DFT results

## trigonal Al2Cu (P-3m1, trigonal), Pd incorporated on the Cu sublattice (Pd_Cu), 1 in every 9 substituted
DFT-PBEsol results
substitutional energy: -1.4 eV

## monoclinic HfZr2Se6 (C2/m, monoclinic), freestanding sheet, 1L
HSE06@PBE results
ionisation energy: 5.9 eV

## monoclinic Sb4As3Br3 (C2/m, monoclinic), freestanding sheet, 2 layers thick
DFT (LDA) results
DOS within ~0.2 eV of EF: 0.142 states/eV per atom

## rhombohedral Pb2SSe (R-3m, rhombohedral), Te incorporated on the Se sublattice (Te_Se), 1 in every 7 substituted
SevenNet-l3i5 (machine-learned potential) results
substitutional energy: 0.4 eV

## trigonal W2S3Se (P-3m1, trigonal), Nb incorporated on the W sublattice (Nb_W) (next to 3 S and 3 Se), 8.33% Nb doping
DFT-HSE06 results
remark: doubtful
total magnetic moment per cell: 0.500 μ_B
largest local magnetic moment (spin contribution): 0.136 μ_B

## rhombohedral Si7Ge (R3, rhombohedral), Ga incorporated on the Ge sublattice (Ga_Ge), 1 in every 4 substituted
DFT-r2SCAN results
DOS within ~0.4 eV of EF: 0.106 states/eV per atom

## MoWS4, sheet
DFT-r2SCAN results
ionisation energy: 6.0 eV

## TaNbP2 (Pc), (010) surface, 4.7 Å film
DFT-r2SCAN results
theoretical bandgap: 0.0 eV

## trigonal InGa3S4 (P3m1, trigonal), Sn incorporated on the Ga sublattice (Sn_Ga) (site 1 of 3), 1 in every 12 substituted
SevenNet-l3i5+D3(BJ) (machine-learned potential) results
substitutional energy: 0.4 eV

## orthorhombic GeS (Pnma, orthorhombic), freestanding sheet, 3 layers thick
DFT (LDA) results
theoretical minimum vertical band gap: 1.320 eV
expt.: bulk GeS (Pnma): smallest direct gap 1.6 eV (single crystal, room-temperature absorption)

## zinc blende AlAs, neutral As vacancy (V_As), in the arsenic-rich limit, using a cell of 54 atoms
DFT-PBEsol results
remark: doubtful: it includes the strain energy of another functional's geometry
formation energy E_f: 3.9 eV

## orthorhombic PtSi(010) surface (Pnma, orthorhombic), 7.2 Å slab
DFT-PBEsol results
mean nearest-neighbour (NN) spacing: 2.377 Å
slab thickness between the outermost nuclei: 5.381 Å
smallest interatomic separation: 2.350 Å

## InGaSbAs (R3m), (11-20) surface, 8.8 Å film
DFT-PBE results
electron affinity (EA): 4.0 eV

## cubic Li(001) surface (Fm-3m, cubic), 17.2 Å slab
DFT-PBE results
surface energy σ: 0.5 J/m2

## P-AuBr, freestanding sheet, 4 layers thick
r2SCAN+D3(BJ) results
electron affinity (EA): 3.6 eV

## rhombohedral Pb2HfZrO6 (R3m, rhombohedral), neutral H interstitial (H_i), 30-atom cell, chemical potentials of the pure elements
SevenNet-l3i5+D3(BJ) (machine-learned potential) results
formation energy E_f: 2.1 eV